Computed values

Q: What does PBEsol give for orthorhombic KNaTaNbO6 (Pmmm, #47) (-2.4% biaxial strain parallel to (100))?
A: The conduction-band effective mass is 0.38 mₑ.

Task: estimate the PET-MAD-S 1.6+D3(BJ) (machine-learned potential) result for InGaAlP3 (P3m1).
Answer: softest optical mode frequency at q = 0 (negative if unstable) 57.83 1/cm

Task: estimate the r2SCAN result for hexagonal Zr4Al3C6 (P63/mmc, #194) (under uniaxial strain of -1% in the [11-20] direction).
Answer: mean atomic volume 12.3 Å³ per atom

Q: What does PBE give for FePdPtNi (Pmmm)?
A: The magnetization M is 1.16 μB per atom.

Q: What does PBE give for tetragonal Ba2ZrPbO6 (P4/mmm, #123) (constrained to the Ba2TiPbO6 lattice)?
A: The calculated min. direct gap is 1.097 eV.

Q: What does rev-vdW-DF2 give for monoclinic MnNiCl2I2 (Cm, #8) (under uniaxial strain of +1.6% in the [001] direction)?
A: The longest Mn bond length in the first coordination shell is 2.528 angstrom and the average transverse strain is -0.429 %.

Q: What does r2SCAN give for rhombohedral ordered In1.5Ga0.5S3 (R3, #146)?
A: The formation enthalpy is -0.71 eV per atom.

Q: What does HSEsol give for calcite-type InBO3?
A: The calculated min. direct gap is 5.089 eV.

Task: estimate the PET-OMat-S+D3(BJ) (machine-learned potential) result for triclinic H12CuSnN2O6 (P-1, #2) (-3% biaxial strain parallel to (100)).
Answer: energy difference ΔE with respect to the unstrained lattice 4.596 meV/atom and average of the two in-plane principal stresses (tension taken as positive) -3.438 GPa

Q: What does r2SCAN give for tetragonal BaTiO3 (P4mm, #99) (under uniaxial strain of +2% in the [100] direction)?
A: The mean atomic volume is 13.0 Å³ per atom.
When unstrained BaTiO3 (P4mm) is measured, the volume is 12.86 Å³/atom (diffraction).

Q: What does PBE give for trigonal Al2Cu (P-3m1, #164) (remark: without LO-TO splitting)?
A: The highest Γ-point phonon frequency is 338 1/cm.

Task: estimate the PET-OMat-S (machine-learned potential) result for SnBi2Se2S (Imm2) (-0.5% uniaxial strain along [010]).
Answer: energy difference ΔE with respect to the unstrained lattice 0.277 meV/atom and applied uniaxial stress (σ > 0 for tension) -0.660 GPa

Q: What does SevenNet-0 (machine-learned potential) give for BaZrO2 (R3m)?
A: The bulk elastic modulus is 85 GPa.

Q: What does PBEsol give for rhombohedral K2Mg3Ga3 (R3m, #160) (under +1.12% shear between [11-20] and [1-100])?
A: The density of states within about 0.2 eV of the Fermi energy is 0.315 states/eV per atom, the energy difference ΔE with respect to the unstrained lattice is 0.101 meV/atom and the stress in shear is 0.117 GPa.

Q: What does PET-OMAD-S+D3(BJ) (machine-learned potential) give for rhombohedral ordered MgS0.8Te0.2 (R3m, #160)?
A: The Voigt–Reuss–Hill shear modulus is 15.26 GPa, the Hill-averaged Young's modulus is 41.83 GPa, the C11 is 79.38 GPa, the C12 is 44.52 GPa, the C13 is 37.80 GPa and the C33 is 84.18 GPa.

Q: What does PBE give for rhombohedral ordered Hf0.2Ti0.8N (R-3m, #166)?
A: The density of states within about 0.2 eV of the Fermi energy is 0.417 states/eV per atom, the Voigt–Reuss–Hill shear modulus is 177.7 GPa, the Hill-averaged Young's modulus is 436.3 GPa, the C11 is 491.4 GPa, the C12 is 134.0 GPa and the C13 is 169.9 GPa.
Experimentally, Hf0.2Ti0.8N (alloy, Fm-3m) has a Young's modulus of 447 GPa (film, Berkovich nanoindentation).

Q: What does optB88-vdW give for hexagonal TiNbN2 (P-6m2, #187)?
A: The density of states within about 0.2 eV of the Fermi energy is 0.474 states/eV per atom and the avg. Fermi velocity vF is 3.518 10⁵ m/s.

Q: What does r2SCAN give for K2NiF4-type Sr2SnO4 (I4/mmm, #139) (+2% biaxial strain parallel to (001))?
A: The harmonic mean of the directional hole effective masses is 1.408 mₑ, the energy difference ΔE with respect to the unstrained lattice is 7.721 meV/atom and the average of the two in-plane principal stresses (tension taken as positive) is 4.210 GPa.

Q: What does PBEsol give for a free-standing 2D crystal of Sn3CdO4 (constrained to the Sn3ZnO4 lattice)?
A: The calculated E_gap is 1.46 eV.

Q: What does r2SCAN give for orthorhombic ordered AlP0.4As0.6 (Imm2, #44) (constrained to the Ga5P2As3 lattice)?
A: The harmonic mean of the directional hole effective masses is 0.407 mₑ.

Q: What does PBE give for trigonal GaScBN3 (P3m1, #156) (remark: doubtful: it includes the strain energy of another functional's geometry)?
A: The formation enthalpy is -0.55 eV per atom.

Q: What does LDA give for cubic Fe4Co3Ni (Im-3m, #229)?
A: The magnetization M is 2.03 μB per atom.

Q: What does PBE+D3(BJ) give for GaAlB2N4 (P-6m2)?
A: The softest optical mode frequency at q = 0 (negative if unstable) is -234.9 1/cm.

Q: What does HSE06 give for tetragonal PbO (P42/mmc, #131)?
A: The calculated E_gap is 0.00 eV.
In the lab, PbO (α, P4/nmm) shows a band gap of 1.96 eV (direct).

Task: estimate the BLYP result for rhombohedral CdMnTe2 (R3m, #160) (remark: not the ground state).
Answer: max. atomic spin moment ms 4.299 μB

Q: What does GFN1-xTB (tight binding) give for anatase TiO2 (+0.5% biaxial strain parallel to (110)) (remark: doubtful)?
A: The conduction-band effective mass is 1.05 mₑ.
In the lab, unstrained TiO2 (anatase, I41/amd) shows an electron mass of 1 m_e (approximate).

Task: estimate the revPBE result for Cs2Co3N2S (P6/mmm).
Answer: density of states within about 0.2 eV of the Fermi energy 0.901 states/eV per atom, degree of spin polarisation around EF -30.99 % and max. atomic spin moment ms 1.799 μB

Q: What does r2SCAN give for In4P3Sb (R3m) (remark: doubtful)?
A: The Voigt–Reuss–Hill shear modulus is 11.99 GPa, the Hill-averaged Young's modulus is 33.69 GPa, the C11 is 81.59 GPa, the C12 is 61.66 GPa, the C13 is 33.42 GPa and the C33 is 111.5 GPa.

Q: What does PBE give for trigonal CrNiSe2 (P-3m1, #164) (at 7.5 GPa)?
A: The density of states within about 0.2 eV of the Fermi energy is 0.569 states/eV per atom, the avg. Fermi velocity vF is 3.382 10⁵ m/s, the degree of spin polarisation around EF is 52.05 % and the max. atomic spin moment ms is 2.597 μB.

Q: What does PBEsol give for hexagonal Nb5As6 (P63/mcm, #193)?
A: The formation enthalpy is -0.43 eV per atom.

Task: estimate the LAK result for Pb2TiNbO6 (P4/mmm) (remark: doubtful).
Answer: max. atomic spin moment ms 0.412 μB

Task: estimate the vdW-DF-cx result for hexagonal TaTiSe4 (P-6m2, #187).
Answer: density of states within about 0.2 eV of the Fermi energy 0.657 states/eV per atom